Simulation summary

DFT-r2SCAN run on TaFe9Al2 in P4/mmm finished: volume = 12 Å³/atom
DFT-r2SCAN run on lanthanum aluminum germanide (LaAlGe) in P-6m2 finished: volume = 24 Å³/atom [observed: LaAlGe (I41md): volume 23.23 Å³/atom (diffraction)]
DFT-r2SCAN run on CoPd2Te4 in C2/m finished: volume = 22 Å³/atom
DFT-r2SCAN run on MgHfPt in P4/nmm finished: volume = 19 Å³/atom
r2SCAN+rVV10 run on C9H5Cl3N2O in P21/c finished: volume = 12 Å³/atom
DFT-r2SCAN run on LaPt4Au in F-43m finished: volume = 19 Å³/atom
DFT-r2SCAN run on TlBeMnS3 in Cmcm finished: volume = 20 Å³/atom
r2SCAN+rVV10 run on K2CuSnCl5 in Cmc2_1 finished: volume = 25 Å³/atom
r2SCAN+U+rVV10 run on C20H28CoNa2O26 in P-1 finished: volume = 9 Å³/atom
r2SCAN+rVV10 run on C16H16N2O2Pd in P2_1/c finished: volume = 9 Å³/atom
DFT-r2SCAN run on Pt3Ag2 in Cm finished: volume = 16 Å³/atom
r2SCAN+rVV10 run on perovskite cesium calcium chloride finished: volume = 31 Å³/atom
DFT-r2SCAN run on ScZrCu2 in Pm finished: volume = 17 Å³/atom
DFT-r2SCAN run on NiRhSn4 in I4/mcm finished: volume = 20 Å³/atom
r2SCAN+U run on Li3CrV4O8 in C2/m finished: volume = 9 Å³/atom
DFT-r2SCAN run on Cu2PdAl in F-43m finished: volume = 13 Å³/atom